Calculated properties

O10Sr4V3 in I4/mmm, No. 139, (001) plane strained biaxially by -0.5% by DFT-PBE -> lattice parameter a 3.831 Å, cell length c 28.35 Å, ρ_calc 5.293 g/cm3, average nearest-neighbour interatomic distance 2.093 Å, shortest O nearest-neighbour distance 1.916 Å, largest O–ligand distance in the first coordination shell 1.992 Å
SbScSeTe2, sheet by DFT-PBEsol -> lowest q = 0 optical phonon frequency ν_opt (minus sign if imaginary) 53.09 cm⁻¹
trigonal BaSi2 in P-3m1, No. 164 by DFT-r2SCAN -> lowest q = 0 optical phonon frequency ν_opt (minus sign if imaginary) 138.6 cm⁻¹
NbSSe, sheet, -1% biaxial strain in its plane by DFT-PBE -> average nearest-neighbour interatomic distance 2.517 Å, geometric thickness (center to center of the outermost atoms) 3.255 Å, shortest Nb nearest-neighbour distance 2.468 Å, largest Nb–ligand distance in the first coordination shell 2.614 Å
AlBa4FeNb2O12 in Amm2, No. 38, under uniaxial strain of +4.5% in the [010] direction by DFT-r2SCAN -> largest local spin magnetic moment μ_spin 4.076 μB
Ga3AlN4 in P-43m, +1% biaxial strain in the (110) plane by GFN1-xTB (tight binding) -> strain energy 1.571 meV atom⁻¹, mean in-plane normal stress in the tension-positive convention 1.928 GPa
GeO2Pt in P4mm, No. 99 by DFT (LDA) (remark: doubtful: it includes the strain energy of another functional's geometry) -> formation energy per atom -0.8 eV/atom
Ba2GdO6Ru in C2/m, No. 12 by PBE+U -> lattice parameter a 10.35 Å, lattice parameter b 5.983 Å, cell length c 6.001 Å, lattice angle β of the conventional cell 125.3 degrees
Fe2HfO6Pb in R3, No. 146 by TPSS (remark: doubtful: it includes the strain energy of another functional's geometry) -> formation energy per atom -1.9 eV/atom
Mo4O5S3, sheet by DFT-PBEsol -> computed band-gap energy 1.1 eV
InNaTe2 in I4/mcm, No. 140, at a pressure of 0.5 GPa by GLLB-SC -> electron effective mass 0.26 m₀
AsBCa3O3 in P6_3/mmc, No. 194 by MACE-MPA-0 (machine-learned potential) -> c44 28.96 GPa
GeS2Zn in P4mm, No. 99, at a pressure of 6 GPa by DFT (LDA) -> density of states N(E) averaged over approximately EF ± 0.2 eV 0.296 states/eV per atom, avg. Fermi velocity vF 5.070 10⁵ m/s
galena (PbS) in Fm-3m by GW (G0W0@PBE) -> computed band-gap energy 0.5 eV; vs observed: band gap = 0.4 eV (bulk)
NiP4Pb3 in I-42m, No. 121, (100) plane strained biaxially by +2% by MACE-MPA-0 (machine-learned potential) -> average volume per atom 26 Å³/atom
Pb4S3Se in R-3m, No. 166, at a pressure of 6 GPa by PW91 -> average volume per atom 26 Å³/atom
AlInN2 in P3m1, No. 156, in the InGaN2 lattice by SevenNet-0 (machine-learned potential) (remark: without LO-TO splitting) -> highest Γ-point phonon frequency 718 cm⁻¹
Ga6NbV in C2/m, No. 12 by DFT-PBEsol -> average volume per atom 15 Å³/atom
NiAs-type MnSe, (0001) plane strained biaxially by +2% by DFT-PBE -> computed band-gap energy 0.2 eV; vs observed: unstrained MnSe (NaCl type, Fm-3m): band gap = 2.5 eV
ScTa in P4/mmm, No. 123 by DFT-PBE -> average volume per atom 20 Å³/atom
Ni5AuZn6 in Pmmm, -1% uniaxial strain along [100] by PET-OMat-S (machine-learned potential) -> average volume per atom 13 Å³/atom
NbSi2 in P6_222, No. 180, in the MoSi2 lattice by DFT-PBEsol -> density of states N(E) averaged over approximately EF ± 0.2 eV 0.402 states/eV per atom, G_VRH 175.0 GPa, E_VRH 429.4 GPa, c11 522.2 GPa, c12 139.2 GPa, c13 127.9 GPa; vs observed: unstrained NbSi2 (P6222): shear modulus = 153.2 GPa (single crystal, resonant ultrasound spectroscopy), Young's modulus = 362.8 GPa; unstrained NbSi2 (P6422): C11 = 380.2 GPa (single crystal, resonant ultrasound spectroscopy), C12 = 75.9 GPa (single crystal, resonant ultrasound spectroscopy), C13 = 88.3 GPa (single crystal, resonant ultrasound spectroscopy)
O4TiZr in P2_1/m, No. 11, (100) plane strained biaxially by -0.75% by DFT-PBE -> largest O–ligand distance in the first coordination shell 2.173 Å, εzz (z normal to the (100) plane) 0.402 %
MgTiAgTl in F-43m by DFT-r2SCAN -> average volume per atom 19 Å³/atom